Q: What does r²SCAN give for Pd4ZnAl3 (P4/mmm)?
A: The bulk modulus is 167 GPa.

Task: estimate the r²SCAN result for LiPtRhO₄ (Imma).
Answer: bulk modulus 122 GPa

Q: What does r²SCAN+rVV10 give for Au3TaTe4 (P-43m)?
A: The bulk modulus is 32 GPa.

Q: What does r²SCAN give for ZnGaAlO₄ (Imma)?
A: The bulk modulus is 204 GPa.

Task: estimate the r²SCAN result for NaSrBi (P-62m).
Answer: bulk modulus 28 GPa

Task: estimate the r²SCAN result for LiNi₄O₅ (I4/m).
Answer: bulk modulus 187 GPa

Q: What does r²SCAN+U give for BaCu₃₀O₁₆ (C222)?
A: The bulk modulus is 102 GPa.

Q: What does LDA give for YNiGa2 (Cmcm)?
A: The bulk modulus is 112 GPa.

Task: estimate the r²SCAN result for CoNiBe₂ (P4/mmm).
Answer: bulk modulus 208 GPa

Task: estimate the r²SCAN+D4 result for Zr₂Al₄C₅ (R-3m).
Answer: bulk modulus 196 GPa

Task: estimate the r²SCAN+rVV10 result for Mg₃Sb₂ (I-42d).
Answer: bulk modulus 41 GPa
When Mg3Sb2 (trigonal CaAl2Si2-type, P-3m1) is measured, the bulk modulus is 38 GPa (300 K, equation of state fit to powder XRD).

Q: What does r²SCAN give for HfZrCu (I4mm)?
A: The bulk modulus is 120 GPa.

Q: What does r²SCAN give for ScTi₂VN₂ (Amm2)?
A: The bulk modulus is 192 GPa.

Task: estimate the r²SCAN result for orthorhombic ReO₂.
Answer: bulk modulus 293 GPa

Task: estimate the r²SCAN result for NiO₂ (C2/m).
Answer: bulk modulus 197 GPa

Task: estimate the r²SCAN result for CdGa₂SiN₄ (R-3).
Answer: bulk modulus 112 GPa

Q: What does r²SCAN+rVV10 give for Cs₂SnTe₄ (Pnma)?
A: The bulk modulus is 16 GPa.

Task: estimate the r²SCAN+rVV10 result for Si₄BC₄P (R3m).
Answer: bulk modulus 213 GPa

Q: What does r²SCAN+rVV10 give for PbTi₂O₆ (C2/m)?
A: The bulk modulus is 163 GPa.

Task: estimate the r²SCAN+rVV10 result for CaMgSn₂Sb₄ (R-3m).
Answer: bulk modulus 51 GPa

Q: What does r²SCAN give for HfSbTe (P4/nmm)?
A: The bulk modulus is 82 GPa.

Q: What does r²SCAN give for Sc₂Mo₃GeB₂ (I-42m)?
A: The bulk modulus is 165 GPa.

Task: estimate the r²SCAN result for Co2Si3P (P-4m2).
Answer: bulk modulus 178 GPa

Q: What does GGA-PBEsol give for Ti₄TaB₄N₃ (P-3m1)?
A: The bulk modulus is 293 GPa.

Task: estimate the r²SCAN+rVV10 result for CuAu3Ga3AlTe8 (P-4).
Answer: bulk modulus 57 GPa

Task: estimate the r²SCAN result for Sc₅GeSe₅ (C2/m).
Answer: bulk modulus 73 GPa

Task: estimate the r²SCAN result for Cs₆ZnTl₆Ge₆ (R-3m).
Answer: bulk modulus 13 GPa

Q: What does r²SCAN give for SrWO₂N (Pmma)?
A: The bulk modulus is 216 GPa.

Q: What does r²SCAN give for TiWN2 (P4/mmm)?
A: The bulk modulus is 342 GPa.

Q: What does r²SCAN give for Sc₃Co₄Ag (Im-3m)?
A: The bulk modulus is 102 GPa.

Q: What does r²SCAN+U give for PrVO4 (I41/a)?
A: The bulk modulus is 143 GPa.

Task: estimate the r²SCAN result for Sc₃Al₁₇N₁₇ (P3m1).
Answer: bulk modulus 178 GPa